Computed values

Task: estimate the GGA-PBEsol result for rock-salt SnAs (Fm-3m).
Answer: atomic volume 23.3 Å^3/atom

Task: estimate the MACE-MPA-0 (machine-learned potential) result for rock-salt InN (-0.75% biaxial strain in the (001) plane).
Answer: atomic volume 12.8 Å^3/atom
When unstrained InN (P63mc) is measured, the volume is 15.39 Å³/atom (diffraction).

Q: What does GGA-PBEsol give for W3MoO12 (Pmm2)?
A: The atomic volume is 13.9 Å^3/atom.

Q: What does GGA-PBE give for monoclinic Bi$_{3}$Sb (Cm)?
A: The atomic volume is 35.7 Å^3/atom.